First-principles data

AuRbSe (Cmcm, #63), biaxially strained by +4.5% in the (001) plane
functional: LDA
V/N: 31.1 Å³/atom
experimental value: unstrained AuRbSe (Cmcm): volume 31.76 Å³/atom (diffraction)

t-HfO₂
functional: MACE-MPA-0 (machine-learned potential)
V/N: 11.3 Å³/atom
experimental value: HfO2 (P21/c): volume 11.53 Å³/atom (diffraction)

ordered CsSn₀.₅Ge₀.₅Br₃ (P4/m, #83), biaxially strained by +0.8% in the (100) plane
functional: SevenNet-l3i5 (machine-learned potential)
V/N: 38.3 Å³/atom

Ti2V2Si3Ge (Pm), +2.4% uniaxial strain along [100]
functional: r2SCAN
V/N: 14.4 Å³/atom

HfTa3O8 (Cmmm)
functional: PBEsol
V/N: 10.2 Å³/atom

Mo₂C (Pbcn, #60)
functional: LDA
V/N: 12.0 Å³/atom

AlYN₂ (Cm, #8), ordered Pm structure with 50% unlike-atom pairs
functional: PET-OMAD-S (machine-learned potential)
V/N: 14.1 Å³/atom

Al₂RhRu (P4/mmm, #123)
functional: r2SCAN
V/N: 13.3 Å³/atom

FeMoTi₂ (P2/m, #10), ε_[001] = -1%, uniaxial
functional: MACE-MPA-0 (machine-learned potential)
V/N: 14.7 Å³/atom

ordered Ga₀.₈Al₀.₂As₀.₈Sb₀.₂ (Imm2, #44), ε_[001] = -3.6%, uniaxial
functional: PBE
V/N: 24.5 Å³/atom

ordered ZnTe₀.₂₅Se₀.₇₅ (P-43m, #215)
functional: PET-OMat-S (machine-learned potential)
V/N: 25.1 Å³/atom

CdSiAsF (P3m1, #156)
functional: rev-vdW-DF2
V/N: 20.5 Å³/atom